- cubic MnCrGa2 [Fm-3m], applied [110]–[001] shear of +2.25%: BLYP magnetic moment 1.04 μB per atom
- cubic FeAg3 [Pm-3m]: r2SCAN+rVV10 (remark: not the ground state) magnetic moment 0.78 μB per atom
- tetragonal Fe2Co2PdNi [P4/mmm]: TPSS magnetic moment 1.70 μB per atom
- orthorhombic Li2CoSnS4 [Fmm2]: HSEsol magnetic moment 0.00 μB per atom
- tetragonal CoFe3 [P4/mmm]: GGA-PBEsol magnetic moment 2.28 μB per atom; vs measured: CoFe3 (phase not stated): saturation moment per atom = 2.5 μB (approximate peak value of Fe-Co alloys near this composition)
- alpha′-CoFe: GGA-PBEsol magnetic moment 2.21 μB per atom; vs measured: saturation moment per atom = 2.42 μB (magnetization)
- tetragonal LiVF4 [I4_1md], biaxially strained by +2.4% in the (100) plane: GGA-PBEsol magnetic moment 0.33 μB per atom
- trigonal Cd2Mn2SeTe3 [P3m1]: r²SCAN magnetic moment 1.25 μB per atom
- NaPtCoF6 [P42nm]: PBE+U magnetic moment 0.22 μB per atom
- MnFePd3Ni3 [Pmm2]: LAK magnetic moment 1.30 μB per atom
- CoCuAl2 [R3m], +3% biaxial strain in the (10-10) plane: GGA-PBE magnetic moment 0.27 μB per atom
- tetragonal Mn2ZnCuIn8 [P422]: GGA-PBEsol magnetic moment 0.01 μB per atom